Compound; Symmetry; Case; Method; Remark; Result; lab value
monoclinic Ag3BiIn2O6; C2/m; substitutional tin impurity at the indium site, substituted fraction x = 1/6; PBE+U; -; "computed largest eigenvalue gap in the neighborhood of the Fermi level 1.753 eV; computed E_LUMO − E_HOMO 0.000 eV"; -
orthorhombic Ge2Si2TiV; F222; -; PET-MAD-S 1.6 (machine-learned potential); -; "Hill shear modulus 109.5 GPa; aggregate Young's modulus Y (VRH) 259.8 GPa"; -
alpha-ClHfN; -; -; PBE+D3(BJ); -; "cell length a 3.476 Å; unit-cell edge length b 4.120 Å; c-axis length 8.020 Å; ρ 6.591 g/cc; average nearest-neighbor distance ⟨dNN⟩ 2.276 Å; average spacing between adjacent layers 8.020 Å"; -
4H-CdI2; P6_3mc; two-dimensional crystal, 3 layers thick; PBEsol+D3(BJ); -; EA 4.1 eV; -
monoclinic Hf2In2O7; C2/m; (010) facet, 9.0 Å thin film; HSE06@PBE; -; VBM depth below vacuum 8.3 eV; -
cotunnite (Cl2Pb); -; (010) facet, 9.0 Å thin film; DFT-PBE; -; VBM depth below vacuum 7.0 eV; -
tr6-CaSi2; -; substitutional aluminum impurity at the silicon site (site 1 of 2), substituted fraction x = 1/16; DFT (r2SCAN); -; DOS within ~0.4 eV of EF 0.146 states/eV per atom; -
Cu2InGaS4; I-4; Pb substituting for Cu (site 1 of 2), 1 in 8; PET-OMat-S+D3(BJ) (machine-learned potential); -; substitution energy E_sub 1.5 eV; -
orthorhombic NNb; Amm2; substitutional tantalum impurity at the niobium site, 12.5% Ta doping, -1.2% biaxial strain in the (10-10) plane; DFT-PBE; -; "cell length a 2.846 Å; unit-cell edge length b 2.924 Å; c-axis length 5.162 Å; ⟨dNN⟩ (dopant site, 6-fold coordination) 2.211 Å; per-atom volume change ΔV/V0 -0.030 %"; -
rhombohedral Mg2MoO6Ta; R3; -; HSE06@PBE; not the ground state; "computed largest eigenvalue gap in the neighborhood of the Fermi level 2.506 eV; computed E_LUMO − E_HOMO 2.506 eV; largest on-site spin moment 2.244 μB"; -
triclinic As2GaIn2P; P1; neutral indium antisite on the gallium site (next to 3 As and 1 P), pure-element reservoirs, 24-atom supercell; PBEsol+D3; doubtful: it includes the strain energy of another functional's geometry; E_f 0.0 eV; -
cubic AgAuTi6; Fm-3m; neutral titanium vacancy, 32-atom supercell; DFT-PBE; doubtful; net μ_spin per cell 7.628 μB; -
TiMoWSnS8; P-1; -; DFT (LDA); -; computed VBM–CBM gap 0.0 eV; -
monoclinic CaScSe2Te2Y; P2/m; -; RPBE; -; atomic volume 31 Å³/atom; -
gamma-MoNi3; -; (100) facet, 8.5 Å thin film; DFT-PBE; -; DOS within ~0.2 eV of EF 0.955 states/eV per atom; -
CdPdO2; Pmna; -; DFT-PBEsol; -; computed minimum vertical band gap 0.944 eV; -
FeI3; P-31m; neutral Fe vacancy, 24-atom cell; rev-vdW-DF2; -; "mean outward displacement of first-shell atoms from the defect site 0.132 Å; max. displacement of host atoms 0.227 Å"; -
hcp Cd; P6_3/mmc; gold substitutional, substituted fraction x = 1/36; DFT-PBE; doubtful: it includes the strain energy of another functional's geometry; substitution energy E_sub -0.4 eV; -
monoclinic As2Bi2SeTe5; P2/m; -; DFT (LDA); doubtful: it includes the strain energy of another functional's geometry; E_f -0.1 eV atom⁻¹; -
MoS4Se2W2; -; substitutional iron impurity at the tungsten site (next to 6 S) in a sheet, 25% Fe doping; LAK; -; VBM depth below vacuum 5.2 eV; -
trigonal S3SeSnZr; P3m1; neutral selenium vacancy, 24-atom supercell; MS2; -; "computed largest eigenvalue gap in the neighborhood of the Fermi level 0.423 eV; computed E_LUMO − E_HOMO 0.423 eV"; -
Pd; -; (111) film, about 11 Å thick; DFT-PBEsol; -; "cell length a 2.745 Å; average nearest-neighbor distance ⟨dNN⟩ 2.732 Å; vertical distance between the top and bottom atoms 8.908 Å"; -
Nb2WCN2; P3m1; neutral O interstitial, 24-atom cell, from the pure elements; RPBE; doubtful: it includes the strain energy of another functional's geometry; E_f 4.3 eV; -
CoRu; R-3m; (11-20) surface, 7.7 Å film; DFT-PBEsol; -; "average nearest-neighbor distance ⟨dNN⟩ 2.445 Å; distance between the top and bottom atomic planes of the slab 6.236 Å; min. internuclear distance 2.403 Å"; -
TiSi; -; (100) film, about 7 Å thick, with Nb for the outermost Ti; DFT-PBEsol; -; "average nearest-neighbor distance ⟨dNN⟩ 2.615 Å; vertical distance between the top and bottom atoms 5.499 Å; nearest-neighbour distance from a substitution site to the rest of the slab 2.591 Å"; -
monoclinic O4SiSn; Cc; -; DFT-PBE; doubtful; harmonic mean of the directional hole effective masses 5.745 m0; -
InAlPSb; P3m1; (11-20) surface, 8.5 Å film; PBE+D3; doubtful: it includes the strain energy of another functional's geometry; surface energy σ 0.4 J/m²; -
orthorhombic H6SiZn; Imma; neutral zinc vacancy, pure-element reservoirs, 32-atom supercell; PET-OMat-S (machine-learned potential); -; E_f 2.0 eV; -
Sb2Ti; -; (101) thin film, approximately 11 Å thick, with Al on the outermost Sb sites; DFT-PBE; -; DOS within ~0.2 eV of EF 0.560 states/eV per atom; -
W2Mo3; C2/m; neutral Mo vacancy (site 2 of 2), 25-atom cell; DFT-PBEsol; -; "mean outward displacement of first-shell atoms from the defect site -0.017 Å; max. displacement of host atoms 0.025 Å"; -
AlN; -; -; SevenNet-0 (machine-learned potential); -; atomic volume 11 Å³/atom; volume 10.43 Å³/atom (diffraction)
MoTe2; -; As substituting for Te in a sheet, 7.14% As; DFT (r2SCAN); doubtful; E_vac − EF 5.1 eV; -